Simulation summary

Ag2VO2(PO4) (SVPO) [C2/m, monoclinic] by r2SCAN -> atomic volume 12.2 Å³ per atom; vs measured: volume 12.33 Å³/atom (diffraction)
EuGe2VO7 [C2, monoclinic] by r2SCAN+U -> atomic volume 12.6 Å³ per atom
Pd2RhSn [P4/mmm, tetragonal] by r2SCAN -> atomic volume 15.7 Å³ per atom
CaNi2Al2 [P4/nmm, tetragonal] by r2SCAN -> atomic volume 16.7 Å³ per atom